Computed values

crystal  symmetry  system  experimental value  theory  remark  result
GaAlO3  R32  -  GaAlO3 (alloy, R-3c): band gap 6.45 eV (film, XPS energy-loss onset)  DFT-PBE  -  calculated widest gap near the Fermi level 3.987 eV; calculated gap between filled and empty levels 3.987 eV
HgS  P6_3mc, hexagonal  (10-10) slab, 7.4 Å film  -  DFT-HSE06  -  electron affinity 4.8 eV
Ni12Ge2AlSi  I4/mmm  -  -  DFT (LDA)  -  calculated band gap 0.0 eV
Ni3In2Bi2  C2/m, monoclinic  -  -  DFT (LDA)  -  density of states within about 0.2 eV of the Fermi level 0.498 states/eV per atom
HfZrTiN3  Imm2, orthorhombic  Ti_Hf^{0} center, 30-atom cell  -  r2SCAN+SOC  -  density of states within about 0.4 eV of the Fermi level 0.396 states/eV per atom
WN  P6_3mc, hexagonal  (10-10) slab, 7.5 Å film  -  DFT (LDA)  -  distance between the film's outermost nuclei 5.852 Å
CoWP  Pnma, orthorhombic  (001) slab, 10.1 Å film  -  r2SCAN+rVV10  -  calculated band gap 0.0 eV
AlB2-type YB2  -  -  -  WC  -  density of states within about 0.4 eV of the Fermi level 0.340 states/eV per atom
ZrSnS4  P3m1, trigonal  Ga_Sn center, 1 in 4  -  PBE+D3(BJ)  doubtful  net spin moment of the cell 0.392 μB; largest spin moment on one atom 0.031 μB
Fe2CoNiB2  Fmm2, orthorhombic  (110) slab, 3.5 Å film  -  DFT (LDA)  doubtful  net moment 0.8 μB per atom
W4GaS8  F-43m  (001) surface, 9.8 Å film  -  DFT-PBE  -  density of states within about 0.2 eV of the Fermi level 0.358 states/eV per atom
MgCd3Zn2O6  P3m1, trigonal  O_i^{0} center, 36-atom cell  -  DFT-PBE  -  largest shift of a host atom 0.642 Å
SiGe7  Amm2, orthorhombic  Al_Ge center (site 2 of 5), 1 in 28  -  vdW-DF-cx  doubtful: it includes the strain energy of another functional's geometry  substitution energy 0.2 eV
TiPdSi2  P2_1/m, monoclinic  (010) slab, 3.5 Å film  -  DFT (LDA)  -  density of states within about 0.2 eV of the Fermi level 0.832 states/eV per atom
zircon-type ScAsO4  I4_1/amd, tetragonal  (110) slab, 7.2 Å film  -  DFT (LDA)  -  ionization potential 8.0 eV
MgZnO2  R-3m  (10-10) surface, 4.4 Å film  -  DFT (LDA)  -  electron affinity 3.1 eV
Nb2CO2Se  P2_1, monoclinic  (100) slab, 5.4 Å film  -  DFT-PBEsol  -  electron affinity 4.2 eV
NbWSSe3  P3m1, trigonal  -  -  GFN1-xTB (tight binding)  doubtful: it relaxed to a cell whose proportions differ from the given one's by over 8%  density of states within about 0.4 eV of the Fermi level 0.557 states/eV per atom
Pb2SSe  R-3m  neutral S vacancy, 28-atom cell, from the pure elements  -  DFT-PBE  doubtful  defect formation energy 1.8 eV
alpha-Si3N4  -  C_N center (site 4 of 4), 1 in 16  -  DFT-PBEsol  -  net spin moment of the cell 1 μB; largest spin moment on one atom 0.382 μB
BaPbRuSnO6  I-4  -  -  DFT-PBE  -  energy of formation -1.5 eV per atom
CdMn3Te4  P-3m1, trigonal  (10-10) slab, 3.7 Å film  -  DFT-PBE  not the ground state  net moment 1.6 μB per atom
In2Te5  I4/m, tetragonal  -  -  PBE0@PBE  -  calculated band gap 2.0 eV
Ta3NbO10  Pm, monoclinic  F_O center (site 8 of 10), 10% F  -  DFT (LDA)  doubtful  net spin moment of the cell 0.383 μB; largest spin moment on one atom 0.149 μB